When ordered W0.5Mo0.5O3 (P2_1/m, no. 11) (ε_biax = +2% in the (001) plane) is calculated with HSE06@PBE, the computed band gap is 3.2 eV.

We ran LAK on Li4YSbO6 (C2, no. 5) and found that its computed band gap is 4.6 eV.

We ran PBE+D3(BJ) on ordered Sn1.5Ge0.5SiN4 (Pm, no. 6) (ε_biax = +1.6% in the (010) plane) and found that its volume is 14 Å³/atom.

We ran PBEsol on SrGa2Se4 (Cccm) (+2.4% biaxial strain in the (010) plane) and found that its hole mass (harmonic mean over directions) is 0.669 m_e, its energy relative to the unstrained cell is 6.712 meV/atom and its mean in-plane stress, positive in tension is 1.740 GPa.

When the mercury antimonide HgSb3 (Pm-3m, no. 221) is calculated with LDA, the computed band gap is 0.0 eV.

When a 2D slab of gallium sulfide GaS (in-plane ε_xx = ε_yy = +1.5%) is calculated with PBEsol (remark: doubtful; without LO-TO splitting), the highest zone-center phonon is 355 cm-1.

We ran LDA on LaFeO3 (P3m1) and found that its largest spin moment on one atom is 3.800 μB. In experiments on LaFeO3 (orthorhombic perovskite, Pnma), the ordered moment is 4.6 μB (for Fe).

We ran PBE on the scandium indium gallium oxide ScInGa2O6 (Cm, no. 8) (ε_biax = +2% in the (001) plane) and found that its computed smallest direct gap is 1.655 eV.

When ordered In0.75Ga0.25Se (Pm, no. 6) (uniaxial strain ε = -3.6% along [100]) is calculated with r²SCAN+D4, the hole mass (harmonic mean over directions) is 0.236 m_e.

When the zirconium oxide ZrO2 (Ccce, no. 68) (at the lattice parameters of TiO2) is calculated with r2SCAN, the electron effective mass is 1.09 m_e.

We ran r2SCAN on Ga5NP3As (Imm2) and found that its electron effective mass is 0.12 m_e.

We ran LDA on PdPtNi2O4 (C2/m) and found that its volume is 10 Å³/atom.

We ran LDA on ZrTiN2O (Cc, no. 9) and found that its hole mass (harmonic mean over directions) is 1.438 m_e.

When Tl2CdGeTe4 (I-42m, no. 121) is calculated with PBE, the lattice constant a is 8.630 Å, the lattice constant c is 7.195 Å, the density is 6.844 g/cm³ and the mean distance to the nearest neighbour is 2.912 Å. Measurements on it find a = 8.383 Å.

When CuSn3O4 (P4mm) (at 6 GPa) is calculated with r²SCAN+rVV10, the lattice constant a is 3.755 Å, the lattice constant c is 8.239 Å, the density is 6.912 g/cm³, the mean distance to the nearest neighbour is 2.093 Å, the shortest distance from O to its first shell of neighbours is 1.921 Å and the longest distance from O to its first shell of neighbours is 2.214 Å.

We ran PET-OMAD-S (machine-learned potential) on InGa2B2P5 (I-4m2, no. 119) (ε_biax = +1% in the (001) plane) and found that its volume is 17 Å³/atom.

When ZrSi2O6 (C222, no. 21) (at p = 3 GPa) is calculated with r2SCAN (remark: doubtful), the hole mass (harmonic mean over directions) is 1.821 m_e.

We ran PET-MAD-S 1.6+D3(BJ) (machine-learned potential) on 4H-ZnS (P63mc) (-4.5% biaxial strain in the (0001) plane, other dimensions held) and found that its energy relative to the unstrained cell is 49.86 meV/atom and its mean in-plane stress, positive in tension is -10.13 GPa.

When H2O (P4_2nm, no. 102) is calculated with GW (G0W0@PBE), the computed band gap is 9.0 eV. In experiments on H2O (ice, P63/mmc), the optical gap is 7.4 eV (ultraviolet absorption edge).

When MnFeP2S6 (C2) is calculated with rev-vdW-DF2, the formation energy is -0.4 eV/atom.

When the titanium palladium sulfide TiPdS4 (P2/m, no. 10) (at the lattice parameters of HfPdS4) is calculated with rVV10, the bulk modulus is 25 GPa.

We ran PBE on the zinc vanadium oxide ZnV2O6 (C2, no. 5) (ε_biax = +1.6% in the (001) plane) (remark: doubtful: this method may have relaxed the cell to another structure than the given one) and found that its hole mass (harmonic mean over directions) is 2.260 m_e, its energy relative to the unstrained cell is 1.963 meV/atom and its mean in-plane stress, positive in tension is 1.427 GPa.

When stishovite (SiO2) ([100]–[001] shear strain: +1.2%) is calculated with BKS (force field), the energy relative to the unstrained cell is 0.943 meV/atom and the shear stress is 3.305 GPa.

When Rh4V4Si6Ge (I4/mmm, no. 139) is calculated with PBE, the formation energy is -0.5 eV/atom.